Calculations on a sheet of HfSe2 with r2SCAN yield an electron affinity of 4.91 eV. With PBEsol, we obtain for CdMn₂ZnTe₄ in Cm, No. 8 (-2% biaxial strain in the (001) plane) a longest Cd bond length in the first coordination shell of 2.810 Å and an εzz (z normal to the (001) plane) of 2.338 %. With PBE, we obtain for RuCo₂Cu in Cm, No. 8 (+1.5% biaxial strain in the (100) plane) an average Fermi velocity of 2.374 10⁵ m/s, a spin polarisation in the vicinity of the Fermi level of -35.48 %, a largest single-site spin moment (m_max) of 1.807 μB and a strain energy of 6.354 meV per atom. With PBE, we obtain for Cr6Co6C in Fd-3m a largest single-site spin moment (m_max) of 0.000 μB. Calculations on SnO₂ in P3₂21, No. 154 with PBEsol yield an elastic modulus C12 of 13.34 GPa and an elastic modulus C13 of 7.24 GPa. Calculations on CdSc2O4 in Fd-3m with LDA yield a theoretical direct gap Eg,dir of 2.623 eV. Calculations on spinel CdAl₂S₄ with PBE yield a theoretical direct gap Eg,dir of 2.602 eV. In the lab, CdAl2S4 (I-4) shows a band gap of 3.82 eV (single crystal, 295 K, transmittance and reflectance). Calculations on Au₃P in P-3m1, No. 164 with RPBE (remark: doubtful: it includes the strain energy of another functional's geometry) yield a formation energy of 0.28 eV atom⁻¹. Calculations on CoTiO₃ in R-3, No. 148 (+1.5% biaxial strain in the (10-10) plane) with MACE-MPA-0 (machine-learned potential) yield a cell volume per atom of 10.8 Å3/atom. In experiments on unstrained CoTiO3 (R-3), the volume is 10.31 Å³/atom (diffraction). Calculations on L10 PtPd in P4/mmm with WC (remark: doubtful: it includes the strain energy of another functional's geometry) yield a configurational energy (R-3m ordering taken as zero) of 8.682 meV per atom. With revTPSS, we obtain for an atomically thin sheet of GaSe (remark: doubtful) an orientationally averaged effective hole mass (harmonic average) of 3.048 m0. With r2SCAN, we obtain for PbCdSeTe in R3m, No. 160 (-0.5% biaxial strain in the (0001) plane) a theoretical Eg of 0.37 eV. With SevenNet-l3i5 (machine-learned potential), we obtain for KNaCo₄Se₄ in C2/m, No. 12 (-1.5% biaxial strain in the (001) plane) a cell volume per atom of 19.0 Å3/atom. Calculations on HfSiO₄ in I-4m2, No. 119 with PBEsol (remark: doubtful) yield a formation energy of -2.94 eV atom⁻¹. Measurements on HfSiO4 (I41/amd) find a formation enthalpy of -2050 kJ/mol (powder, 298 K, drop solution calorimetry). With PBEsol, we obtain for CdGa₂Se₄ in Aem2, No. 39 a cell volume per atom of 25.2 Å3/atom. As measured, CdGa2Se4 (I-4) has a volume of 25.28 Å³/atom (diffraction). Calculations on Cs2AgYCl6 in Fm-3m with PBEsol yield a cell volume per atom of 29.6 Å3/atom.